Simulation summary

Task: estimate the LAK result for alpha-germanium monosulfide.
Answer: volume per atom 24.6 Å³/atom
When GeS (Pnma) is measured, the volume is 20.48 Å³/atom (diffraction).

Task: estimate the r2SCAN+D4 result for BaNd₂Ti₃O₁₀ (P2₁/m, No. 11) (remark: it relaxed far from the starting structure).
Answer: volume per atom 13.1 Å³/atom
As measured, it has a volume of 12.99 Å³/atom (diffraction).

Q: What does HSE06+D3 give for defect chalcopyrite cadmium thiogallate (I4̄, No. 82)?
A: The heat of formation is -0.83 eV atom⁻¹.

Task: estimate the vdW-DF-cx result for Be₄Si₂O₇(OH)₂ (Cmc2₁, No. 36).
Answer: G_iso 73.8 GPa, effective isotropic Young modulus Y 162 GPa, isotropic Poisson ratio ν 0.0975, elastic stiffness constant C11 199 GPa, elastic stiffness constant C12 3.7 GPa and elastic stiffness constant C13 19.7 GPa